Co2Cd9Ca (space group P6/mmm, hexagonal) by DFT (PBE) → magnetic moment 0.22 μB per atom
AlZnMn2 (space group P4/mmm, tetragonal), under +1.5% shear between [110] and [001] by DFT-LDA → magnetic moment 1.19 μB per atom
CoRu3 (space group P-6m2, hexagonal) by DFT (PBE) → magnetic moment 0.30 μB per atom
FeNi (space group P4/nmm, tetragonal), -1% isotropic strain within the (110) plane by WC → magnetic moment 1.54 μB per atom; vs measured: unstrained Fe0.5Ni0.5 (alloy, Fm-3m): saturation moment per atom 1.69 μB (experimental value quoted from Swartzendruber et al.)
VHfO4 (space group R-3m, rhombohedral) by SCAN → magnetic moment 0.17 μB per atom
Ba2LuMn4O8 (space group Cmmm) by PBE+U → magnetic moment 1.22 μB per atom
TaFeCaSrO6 (space group F-43m, cubic) by DFT (PBEsol) → magnetic moment 0.45 μB per atom
Mn4BO7 (space group P63, hexagonal) by r2SCAN meta-GGA → magnetic moment 1.37 μB per atom
TiBi3Te6, atomically thin sheet by r2SCAN+rVV10 → magnetic moment 0.10 μB per atom
Cu2CdSnO4 (space group P-3m1), -3% uniaxial strain along [1-100] by DFT (PBE) → magnetic moment 0.00 μB per atom
LiCuMn4S8 (space group F-43m), on the lattice of LiCuTi4S8 by r2SCAN meta-GGA → magnetic moment 1.00 μB per atom
TiCrCuSe4 (space group Ima2, orthorhombic) by DFT (PBEsol) → magnetic moment 0.42 μB per atom